Task: estimate the PBE+U result for Cd3Fe3VO8 [C2/m, monoclinic].
Answer: a-axis length 10.86 Å, lattice parameter b 6.503 Å, c lattice constant 6.396 Å and lattice parameter β (conventional cell) 123.3 degrees

Q: What does DFT-PBE give for HfWN2 [P-6m2]?
A: The a-axis length is 2.947 Å, the c lattice constant is 5.908 Å, the density is 14.58 g/cc and the average nearest-neighbor distance ⟨d_NN⟩ is 2.211 Å.

Task: estimate the DFT-PBEsol result for Ge2SnSiO8 [Pm] (-0.5% biaxial strain in the (001) plane).
Answer: a-axis length 4.424 Å, lattice parameter b 2.911 Å, c lattice constant 9.015 Å, density 6.008 g/cc, average nearest-neighbor distance ⟨d_NN⟩ 1.867 Å and min. Ge–1NN distance 1.889 Å

Task: estimate the DFT-PBE result for Pd5SiSn [R3m, rhombohedral].
Answer: a-axis length 4.258 Å, c lattice constant 22.52 Å, density 9.561 g/cc, average nearest-neighbor distance ⟨d_NN⟩ 2.610 Å, min. Si–1NN distance 2.537 Å and longest Si–neighbour distance in the first coordination sphere 2.604 Å

Q: What does DFT (LDA) give for CaHfNi2C2 [P-4m2, tetragonal] (-3% biaxial strain in the (001) plane)?
A: The a-axis length is 3.422 Å, the c lattice constant is 6.683 Å, the density is 7.636 g/cc, the average nearest-neighbor distance ⟨d_NN⟩ is 1.941 Å, the min. C–1NN distance is 1.713 Å and the longest C–neighbour distance in the first coordination sphere is 1.713 Å.

Q: What does DFT-PBEsol give for AlN?
A: The a-axis length is 3.121 Å, the c lattice constant is 4.996 Å, the density is 3.231 g/cc and the average nearest-neighbor distance ⟨d_NN⟩ is 1.896 Å.
In the lab, AlN (P63mc) shows a = 3.112 Å (wurtzite) and a density of 3.26 g/cm³ (point group 6mm).

Task: estimate the DFT-PBE result for KLiH2Te2 [Pm, monoclinic].
Answer: a-axis length 4.804 Å, lattice parameter b 5.220 Å, c lattice constant 7.170 Å, density 2.902 g/cc, average nearest-neighbor distance ⟨d_NN⟩ 2.028 Å and lattice parameter β (conventional cell) 105.2 degrees

Task: estimate the DFT-PBEsol result for a freestanding sheet of Mn2VSbTe5.
Answer: a-axis length 4.015 Å, average nearest-neighbor distance ⟨d_NN⟩ 2.812 Å, thickness d from the bottommost to the topmost atom 13.44 Å, min. Sb–1NN distance 2.933 Å and longest Sb–neighbour distance in the first coordination sphere 3.153 Å

Q: What does DFT-PBEsol give for Ta6NbC7 [R-3m, rhombohedral]?
A: The a-axis length is 3.143 Å, the c lattice constant is 53.88 Å, the density is 13.65 g/cc, the average nearest-neighbor distance ⟨d_NN⟩ is 2.219 Å, the min. Ta–1NN distance is 2.212 Å and the longest Ta–neighbour distance in the first coordination sphere is 2.225 Å.

Task: estimate the DFT-r2SCAN result for Sr2ScNbO6 [P4/mmm, tetragonal].
Answer: a-axis length 4.051 Å, c lattice constant 8.145 Å, density 5.083 g/cc and average nearest-neighbor distance ⟨d_NN⟩ 2.135 Å

Q: What does DFT-PBE give for 2H-YCuO2 [P6_3/mmc, hexagonal] (at 3 GPa)?
A: The a-axis length is 3.515 Å, the c lattice constant is 11.40 Å, the density is 5.022 g/cc and the average nearest-neighbor distance ⟨d_NN⟩ is 1.935 Å.
In the lab, YCuO2 (P63/mmc) at ambient pressure shows a = 3.522, c = 11.42 Å (powder).

Task: estimate the DFT-PBEsol result for PtNi7Ge7Si [Cm, monoclinic].
Answer: a-axis length 11.53 Å, lattice parameter b 6.908 Å, c lattice constant 5.366 Å, density 8.877 g/cc, average nearest-neighbor distance ⟨d_NN⟩ 2.332 Å and lattice parameter β (conventional cell) 90.08 degrees

Q: What does DFT-PBEsol give for Na6AsPSe8 [P-4] (+0.75% biaxial strain in the (001) plane)?
A: The a-axis length is 7.309 Å, the c lattice constant is 7.245 Å, the density is 3.757 g/cc, the average nearest-neighbor distance ⟨d_NN⟩ is 2.545 Å, the min. P–1NN distance is 2.232 Å and the longest P–neighbour distance in the first coordination sphere is 2.232 Å.

Task: estimate the DFT-PBE result for Fe7Co [C2/m, monoclinic] (+1.5% uniaxial strain along [001]).
Answer: a-axis length 4.909 Å, lattice parameter b 16.03 Å, c lattice constant 2.499 Å, density 8.077 g/cc, average nearest-neighbor distance ⟨d_NN⟩ 2.450 Å and min. Co–1NN distance 2.451 Å

Task: estimate the DFT-r2SCAN result for Sn2GeSi2 [Imm2, orthorhombic] (+2.4% uniaxial strain along [100]).
Answer: a-axis length 4.251 Å, lattice parameter b 4.201 Å, c lattice constant 29.66 Å, density 4.593 g/cc, average nearest-neighbor distance ⟨d_NN⟩ 2.527 Å and min. Sn–1NN distance 2.588 Å

Q: What does DFT-PBE give for CsGaS2-mC16 (+0.5% uniaxial strain along [010])?
A: The a-axis length is 7.712 Å, the lattice parameter b is 12.45 Å, the c lattice constant is 6.004 Å, the density is 3.334 g/cc, the average nearest-neighbor distance ⟨d_NN⟩ is 2.678 Å and the min. S–1NN distance is 2.325 Å.
Measurements on CsGaS2 (monoclinic TlGaSe2 type, layered, C2/c) find a = 10.572, b = 10.571, c = 16.085 Å (single crystal, 293 K, single-crystal XRD, on the paper's own axes).

Task: estimate the DFT-PBEsol result for HfSi5N8 [I-4, tetragonal].
Answer: a-axis length 6.673 Å, c lattice constant 6.584 Å, density 4.882 g/cc, average nearest-neighbor distance ⟨d_NN⟩ 1.758 Å, min. N–1NN distance 1.710 Å and longest N–neighbour distance in the first coordination sphere 1.810 Å

Task: estimate the DFT-PBEsol result for a freestanding sheet of WMoTe4 (+2% uniaxial strain along a shortest lattice vector).
Answer: a-axis length 3.491 Å, lattice parameter b 6.229 Å, average nearest-neighbor distance ⟨d_NN⟩ 2.729 Å, thickness d from the bottommost to the topmost atom 4.122 Å, min. W–1NN distance 2.694 Å and longest W–neighbour distance in the first coordination sphere 2.840 Å

Task: estimate the PBE+U result for Li2CdCrF7 [Ima2, orthorhombic].
Answer: a-axis length 11.16 Å, lattice parameter b 6.973 Å and c lattice constant 7.720 Å

Task: estimate the DFT-r2SCAN result for GeSb2Te4 [I-4m2, tetragonal].
Answer: a-axis length 6.079 Å, c lattice constant 12.04 Å, density 6.169 g/cc, average nearest-neighbor distance ⟨d_NN⟩ 3.008 Å, min. Te–1NN distance 2.966 Å and longest Te–neighbour distance in the first coordination sphere 3.055 Å
In the lab, GeSb2Te4 (stable, layered, R-3m) shows a density of 6.467 g/cm³ (calculated from lattice parameters).

Task: estimate the DFT-PBE result for CdZn3O4 [Pm] (-3% biaxial strain in the (001) plane).
Answer: a-axis length 5.288 Å, lattice parameter b 3.255 Å, c lattice constant 6.089 Å, density 5.902 g/cc, average nearest-neighbor distance ⟨d_NN⟩ 2.005 Å and min. Cd–1NN distance 2.175 Å

Q: What does DFT-PBEsol give for K2TaNbO6 [Pm, monoclinic]?
A: The a-axis length is 4.004 Å, the lattice parameter b is 3.976 Å, the c lattice constant is 8.000 Å, the density is 5.843 g/cc, the average nearest-neighbor distance ⟨d_NN⟩ is 2.100 Å and the lattice parameter β (conventional cell) is 90.07 degrees.

Q: What does DFT-PBE give for VRuSi [P-62m, hexagonal]?
A: The a-axis length is 6.335 Å, the c lattice constant is 3.543 Å, the density is 7.287 g/cc and the average nearest-neighbor distance ⟨d_NN⟩ is 2.464 Å.

Task: estimate the DFT-PBE result for Cd3SSeTe [P3m1, trigonal].
Answer: a-axis length 4.417 Å, c lattice constant 10.85 Å, density 5.216 g/cc and average nearest-neighbor distance ⟨d_NN⟩ 2.659 Å